Computed values

* body-centered cubic sodium: PBEsol cell volume per atom 36 A^3/atom [experiment: volume 37.98 Å³/atom (78 K, diffraction)]
* trigonal lithium niobate: PBEsol bulk modulus K 116 GPa [experiment: bulk modulus 112 GPa]
* InGa2P3 (I-4m2), on the lattice of InGa2As3: PBEsol average nearest-neighbor distance ⟨d_NN⟩ 2.492 angstrom, mean P-site bond distance (CN = 4) 2.516 angstrom
* CaMg2SbAs (P-3m1), 2 + 2 superlattice: PET-OMAD-S (machine-learned potential) cell volume per atom 25 A^3/atom
* lithium barium fluoride (LiBaF3) (Pm-3m), at a pressure of 2 GPa: PET-OMat-S (machine-learned potential) direction-averaged lattice contribution to the thermal conductivity at 300 K 2.765 W/m-K, direction-averaged lattice contribution to the thermal conductivity at 300 K with every element isotopically pure 2.779 W/m-K
* AlBNP (P3m1), at a pressure of 4 GPa: PET-OMat-S+D3(BJ) (machine-learned potential) direction-averaged lattice contribution to the thermal conductivity at 300 K 204.4 W/m-K, basal-plane (⊥ c) lattice thermal conductivity at T = 300 K 242.3 W/m-K, lattice thermal conductivity parallel to c (300 K) 128.7 W/m-K, direction-averaged lattice contribution to the thermal conductivity at 300 K with every element isotopically pure 209.2 W/m-K
* C15 LaRh2 (Fd-3m), at the lattice parameters of LaPt2: PBEsol Hill shear modulus 38.29 GPa, Young's modulus (Voigt–Reuss–Hill average) 103.1 GPa, elastic modulus C11 145.5 GPa, elastic modulus C12 95.57 GPa, elastic modulus C44 51.03 GPa, intraband plasma frequency ω_p (isotropic average) 3.465 eV
* gallium arsenide (GaAs), (001)-plane biaxial strain: +1.5%: GFN1-xTB (tight binding) E_strain 2.557 meV per atom, avg. in-plane stress (+ = tension) 1.151 GPa